formula	space group	case	method	remark	magnetization M [μB per atom]	measured
NaCl-type samarium monosulfide	-	4f electrons not frozen in the core	RPBE	-	2.98	-
spinel tricobalt tetrasulfide	-	-	rVV10	in its own antiferromagnetic order	0.00	-
USi2	I41/amd	-	BLYP	in its own antiferromagnetic order	0.00	-
GdAg$_2$	I4/mmm	-	vdW-DF-cx	in its own antiferromagnetic order	0.00	-
Ni$_2$NbAl	Fm$\bar{3}$m	-	optB86b-vdW	-	0.00	-
C14 YOs$_2$	-	-	B3LYP	-	0.16	-
EuSe$_2$ (europium diselenide)	I4/mcm	-	rVV10	in its own antiferromagnetic order	0.00	saturation moment per atom = 2.333 μB (tetragonal, single crystal, in a saturating field, 2 K, isothermal magnetisation)
B2 nitinol	Pm$\bar{3}$m	-	rev-vdW-DF2	-	0.00	-
rutile chromium dioxide	-	-	B3LYP	-	0.67	saturation moment per atom = 0.677 μB (extrapolated to 0 K)
GdC2	I4/mmm	-	PBE	in its own antiferromagnetic order	0.00	-
Sc$_2$Al	P6$_3$/mmc	-	PBEsol	-	0.00	-
calcite-type iron carbonate	-	-	PBE	in its own antiferromagnetic order	0.00	-
CrOCl (chromium(III) oxychloride)	Pmmn	-	r2SCAN+U+rVV10	-	1.00	-
monoclinic molybdenum dioxide	P2$_1$/c	-	r2SCAN0	in its own antiferromagnetic order	0.00	-
AlB2-type manganese diboride	-	-	optB88-vdW	in its own antiferromagnetic order	0.00	saturation moment per atom = 0.0833 μB (AlB2 type, bulk magnetic measurements)
Ni$_3$TeO$_6$ (nickel orthotellurate)	R3	-	PBE	-	0.20	-